Calculated properties

[r2SCAN meta-GGA] Ti5Mo4 (P-3m1): volume per atom = 16 Å³/atom
[r2SCAN meta-GGA] Pb4SnS5 (R-3m): volume per atom = 26 Å³/atom
[SevenNet-0 (machine-learned potential)] CsNO2 (P3121): volume per atom = 21 Å³/atom
[TPSS] Hf2RuPdP2 (P-4m2): volume per atom = 18 Å³/atom
[MACE-MPA-0 (machine-learned potential)] Ti2NiCd5 (I4/mmm): volume per atom = 18 Å³/atom
[SCAN] GaInPAs (Pmm2): volume per atom = 24 Å³/atom
[DFT-LDA] monoclinic barium bismuth oxide (C2/m), +4.5% uniaxial strain along [001]: volume per atom = 17 Å³/atom [experimental value: unstrained BaBiO3 (C2/m): volume 16.42 Å³/atom (diffraction)]
[HSE06 hybrid DFT] Sn3Mg2Se2Te3 (Immm): volume per atom = 28 Å³/atom
[r2SCAN meta-GGA] trinickel silicide (Fm-3m): volume per atom = 10 Å³/atom
[MACE-MPA-0 (machine-learned potential)] HfZrB (P2/m): volume per atom = 17 Å³/atom
[PET-OMat-S (machine-learned potential)] Mn3Ni5 (R-3m), at 2.5 GPa: volume per atom = 11 Å³/atom
[PET-OMat-S (machine-learned potential)] AuCd2 (Immm): volume per atom = 21 Å³/atom
[r2SCAN meta-GGA] SbAgSe2 (R-3m): volume per atom = 24 Å³/atom
[DFT (PBEsol)] Zr2N2O (I4/mmm), +3% biaxial strain in the (100) plane: volume per atom = 18 Å³/atom
[rev-vdW-DF2] ZrCrNi4Te6 (Pm): volume per atom = 23 Å³/atom
[rVV10] Si2H4O2SSe (Pc), at 3 GPa: volume per atom = 13 Å³/atom
[PET-OMAD-S (machine-learned potential)] YSc3In2N6 (Amm2): volume per atom = 12 Å³/atom
[r2SCAN meta-GGA] CaFeOTe (P2_1/m): volume per atom = 20 Å³/atom
[MS1] UPt4Cu (F-43m): volume per atom = 16 Å³/atom
[MACE-MPA-0 (machine-learned potential)] Ir4CuAl3 (Pmmm), at 1.5 GPa: volume per atom = 13 Å³/atom
[r2SCAN meta-GGA] Ga2AlN3 (C222): volume per atom = 11 Å³/atom
[rVV10] C4H12Br6O4Ta2 (P-1): volume per atom = 15 Å³/atom [experimental value: volume 14.38 Å³/atom (100 K, diffraction)]
[DFT (PBEsol)] Cu6Fe2SnS8 (P-4m2) (remark: not the ground state): volume per atom = 17 Å³/atom [experimental value: volume 18.22 Å³/atom (diffraction)]
[DFT (PBEsol)] hexagonal vanadium diboride, -1.6% biaxial strain in the (0001) plane: volume per atom = 7 Å³/atom [experimental value: unstrained VB2 (P6/mmm): volume 7.82 Å³/atom (diffraction)]